Computed values

Crystal; Symmetry; System; Theory; Remark; Result; experimental value
Li₄OI₂; I4/mmm; -; r2SCAN-L; -; reciprocal of the direction-averaged inverse hole effective mass 1.696 mₑ; -
B₅P₂AsSb₂; C2; -; HLE17; -; reciprocal of the direction-averaged inverse hole effective mass 0.320 mₑ; -
Li₂ScBS₄; I4̄; -; r²SCAN; -; theoretical direct gap Eg,dir 3.000 eV; -
Ac₂SeSBr₂; P4̄m2; +1% biaxial strain in the (001) plane; HSE06; -; theoretical direct gap Eg,dir 4.161 eV; -
Li5Pt; P4/mmm; -; GGA-PBEsol; -; lowest zone-center optical phonon frequency (negative if imaginary) 99.80 cm⁻¹; -
SiGeC2; Ama2; -; HISS; doubtful: the cell and its end members may not have kept one structure; formation energy referenced to the Ama2 phases of SiC and GeC 81.03 meV atom⁻¹; -
TaSn₂; I4/mcm; -; GGA-PBEsol; -; "phonon resistivity ρph perpendicular to c at T = 300 K 30.87 uOhm cm; c-axis resistivity due to electron-phonon scattering at 300 K 19.23 uOhm cm; dimensionless electron–phonon coupling λel-ph 0.635; average distance an electron travels between collisions at 300 K 5.508 nm"; -
Cs₂SrRuO₆; Fm3̄m; -; rSCAN; -; theoretical E_gap 0.58 eV; -
CaIr₂BP; I4mm; -; r²SCAN; -; ρ0λ along c 16.90 10⁻¹⁶ Ω m²; -
gallium(II) sulfide; R3̄m; -3% uniaxial strain along [11-20]; HSE06+D3(BJ); -; theoretical E_gap 2.39 eV; GaS (3-layer polytype, R-3m): band gap = 2.55 eV (film, room-temperature photoluminescence)
Ti₆Ga₂C; P4/mmm; -; optPBE-vdW; -; DOS near EF (about ±0.2 eV) 1.067 states/eV per atom; -
Mg₃RuNi₂In₃; P6̄2m; -; MACE-MPA-0 (machine-learned potential); -; volume per atom 17.8 A^3/atom; -
Cs2SrF4; I4/mmm; +1% biaxial strain in the (001) plane; HISS+SOC; -; volume per atom 24.4 A^3/atom; -
Cu₂CdSnSe₃Te; Cm; -1.5% biaxial strain in the (010) plane, other dimensions held; r²SCAN; -; "average nearest-neighbor distance 2.468 Å; shortest bond length from Sn to its first coordination sphere 2.569 Å; maximum first-shell Sn–neighbour separation r_max 2.740 Å"; -
L12 NbIr₃; -; -; mBEEF; -; "DOS near EF (about ±0.2 eV) 0.349 states/eV per atom; average vF 6.459 10⁵ m/s"; -
Ru2PtIn; I4/mmm; -; PET-MAD-S 1.6 (machine-learned potential); -; "C44 108.9 GPa; Poisson's ratio (Voigt–Reuss–Hill average) 0.327; polycrystalline longitudinal sound velocity 4.739 km s⁻¹; transverse elastic wave velocity in the polycrystal 2.403 km s⁻¹; Debye temperature from elastic constants 322.8 K"; -